dodecacalcium hepta-aluminate (#82)
functional: r²SCAN
E_coh: 6.16 eV per atom

Tl₂CeP₂S₇ (#14)
functional: r2SCAN+D4
a-axis length: 9.382 Å
length of lattice vector b: 6.748 Å
cell length c: 20.515 Å
beta: 108.47 deg

cerium monosilicide (#62)
functional: revPBE
ΔHf: -0.67 eV per atom

AlB2-type TiB2 (P6/mmm)
functional: revTPSS
second-order elastic constant C33: 473 GPa
second-order elastic constant C44: 286 GPa
second-order elastic constant C66: 307 GPa
observed: C33 = 462 GPa (hexagonal), C44 = 262.6 GPa (single crystal, 300 K), C66 = 302.7 GPa (resonant ultrasound spectroscopy)